Computed values

Calculations on CuNi2O3 (C2) with r²SCAN+U yield a maximal altermagnetic spin-splitting energy of 0.36 eV, an average altermagnetic (AM) splitting of opposite-spin bands of 0.105 eV and an energy by which the lowest altermagnetic ordering is favored over its best non-AM competitor of 8.0 meV per magnetic atom.
With PBE, we obtain for cubic titanium disulfide (Fd-3m) a density of 3.13 g cm⁻³, an E_compound − E_competing phases of 23 meV per atom, a cohesive energy of 5.08 eV per atom and a N(E_F) of 0.04 per eV per atom. When TiS2 (P-3m1) is measured, the cohesive energy is 4.94 eV per atom (heats of formation). When TiS2 (hexagonal, P-3m1) is measured, the density is 3.22 g/cm³.
Calculations on calcite-type aluminum orthoborate with r2SCAN yield a clamped-ion permittivity ε_∞ computed with the r2SCAN functional of 3.04.
Calculations on HfSeS (P-3m1) with r²SCAN+rVV10 yield an average volume per atom of 23.8 A^3/atom.
With r2SCAN, we obtain for LiNi2Si (Fm-3m) a net magnetization of 0.00 Bohr magnetons per atom.
Calculations on Zn2NBr (Pna21) with r²SCAN+rVV10 yield an E_f of -0.52 eV per atom.
Calculations on ZrGeTe (I4/mmm) with r2SCAN yield an average volume per atom of 21.9 A^3/atom. As measured, ZrGeTe (P4/nmm) has a volume of 21.42 Å³/atom (diffraction).
Calculations on Y13Rh4Bi9Te4 (R3) with r2SCAN yield a density of 7.58 g cm⁻³, an E_compound − E_competing phases of 28 meV per atom, a cohesive energy of 4.65 eV per atom and a N(E_F) of 0.13 per eV per atom.
Calculations on MgNbO3 (P-1) with r2SCAN yield a density of 4.95 g cm⁻³, an E_compound − E_competing phases of 51 meV per atom and a cohesive energy of 6.19 eV per atom.
With r2SCAN, we obtain for LaAg3F12 (R-3) an E_f of -1.91 eV per atom.
Calculations on Ta2V3Co (P63/mmc) with r2SCAN yield a largest atomic magnetic moment of 1.00 μB, a magnetization of 0.00 T, a spin polarization ratio at the Fermi energy (absolute value) of 0.0 % and an energy of the lowest non-ferromagnetic order relative to the ferromagnetic state of -23 meV per magnetic atom.
With r²SCAN+rVV10, we obtain for CsFeO2 (Ima2) a largest atomic magnetic moment of 3.47 μB, a magnetization of 0.00 T and an energy of the lowest non-ferromagnetic order relative to the ferromagnetic state of -501 meV per magnetic atom. In experiments on CsFeO2 (Pbca), the ordered moment is 3.9 μB (for Fe, neutron powder diffraction).